MS-PBEl predicts that Y3Au2Ag3 in P-62m has a density of states within about 0.2 eV of the Fermi level of 0.554 states/eV per atom. DFT (PBEsol) predicts that ZrCr$_2$SiC$_4$ in No. 156 has a formation energy of 0.1 eV per atom. DFT (r2SCAN) predicts that Hf$_3$InO in No. 63 (-1.5% biaxial strain in the (001) plane) has a longest distance from In to its first shell of neighbours of 3.215 Å and a strain normal to the (001) plane of 1.384 %. DFT (r2SCAN) predicts that Ge2SnSiO8 in Pmmm (-2% uniaxial strain along [001]) has a volume of 10 Å³ per atom. hybrid DFT (HSE06) gives NiGaF5 in Immm a theoretical band gap of 5.5 eV. MACE-MPA-0 (machine-learned potential) predicts that GePb$_3$ in No. 59 has a shear modulus (Hill average) of 4.76 GPa, a Young's modulus (Hill average) of 13.52 GPa, a Poisson's ratio (Hill average) of 0.420, a longitudinal speed of sound in a polycrystal of 2.116 km/s, a transverse speed of sound in a polycrystal of 0.787 km/s and an elastic Debye temperature of 79.49 K. DFT (r2SCAN) gives Sr$_2$HfMoO$_6$ in No. 225 (remark: doubtful: a missing or small moment may come from starting with too little spin, or none) a formation energy of -3.1 eV per atom. EV93 gives La4SiGeBr4 in P2/m (remark: doubtful) a mean electron effective mass of 0.48 electron masses. rev-vdW-DF2 gives HfTa$_2$S$_2$Se$_4$ in No. 156 a density of states within about 0.2 eV of the Fermi level of 0.627 states/eV per atom. DFT (r2SCAN) predicts that BaLaFeTaO$_6$ in No. 82 (-0.8% uniaxial strain along [100]) has a spin polarisation near the Fermi level of -100 %. DFT (r2SCAN) predicts that NiHgC$_6$N$_6$ in No. 225 (on the lattice of NiZnC6N6) has an elastic constant C11 of 168.2 GPa, an elastic constant C12 of 64.34 GPa and an elastic constant C44 of -9.54 GPa. Experiment gives SiO2 (C2/c) a volume of 12.67 Å³/atom (298 K, diffraction). DFT (PBEsol) predicts that moganite (SiO$_2$) in No. 15 has a volume of 13 Å³ per atom. As measured, SrZrO3 (Pm-3m) has a density of 5.48 g/cm³ (cubic, theoretical density) and a = 4.154 Å (cubic perovskite, high-temperature phase, stable above 1360 K). DFT (r2SCAN) gives cubic SrZrO$_3$ a density of 5.268 g/cm³, a mean distance to the nearest neighbour of 2.247 Å, a lattice constant a of 4.150 Å and a mean distance from the Zr site to its 6 nearest neighbours of 2.075 Å. hybrid DFT (HSE06) predicts that Al$_3$B$_2$As$_5$ in No. 44 has a density of 4.210 g/cm³, a mean distance to the nearest neighbour of 2.207 Å, a lattice constant a of 3.711 Å, a lattice constant b of 18.67 Å, a lattice constant c of 5.431 Å and a mean distance from the Al site to its 4 nearest neighbours of 2.430 Å. DFT (PBEsol) predicts that Rb$_2$NbSeCl$_5$ in No. 107 (remark: doubtful) has a mean electron effective mass of 1.72 electron masses. r²SCAN+rVV10 predicts that Mo$_4$Te$_7$Se in No. 8 (-2.4% biaxial strain in the (100) plane) has a hole mass (harmonic mean over directions) of 0.832 m_e, an energy relative to the unstrained cell of 15.65 meV/atom and a mean in-plane stress, positive in tension of -4.185 GPa. MACE-MPA-0 (machine-learned potential) predicts that La$_4$CoBiSb in No. 38 (+3% uniaxial strain along [100]) has an energy relative to the unstrained cell of 4.645 meV/atom and a uniaxial stress, positive in tension of 1.588 GPa. MACE-MPA-0 (machine-learned potential) gives TaVN2 in P-3m1 a formation energy of -1.0 eV per atom. DFT (r2SCAN) gives PbHg$_2$ZnTe$_4$ in No. 160 a formation energy of -0.2 eV per atom. r²SCAN+rVV10 predicts that Pb$_4$GeS$_5$ in No. 79 has a median energy of the optical transitions of 3.176 eV. optPBE-vdW predicts that SnP$_2$O$_6$F$_2$ in No. 147 (remark: doubtful: it includes the strain energy of another functional's geometry) has a formation energy of -2.3 eV per atom. DFT (r2SCAN) gives Ir2CuAl4 in R-3m a volume of 15 Å³ per atom. DFT (PBEsol) gives WFeNi$_6$ in No. 123 (at 5 GPa) a change in volume of -1.961 %. hybrid DFT (HSE06) gives CaHfN$_2$O$_8$ in No. 147 a density of 4.721 g/cm³, a mean distance to the nearest neighbour of 1.520 Å, a lattice constant a of 4.590 Å, a lattice constant c of 7.223 Å and a mean distance from the Ca site to its 12 nearest neighbours of 2.735 Å.